{"compound": "ZnCN2", "space_group": "I-4m2", "method": "B3LYP", "ΔE_f [eV/atom]": -0.11}
{"compound": "Pt3Al", "space_group": "P4/mbm", "method": "r2SCAN meta-GGA", "ΔE_f [eV/atom]": -0.74, "observed": "formation enthalpy = -280 kJ/mol, or -0.7255 eV/atom (quoted from the de Boer 1988 and Pretorius 1991 compilations)"}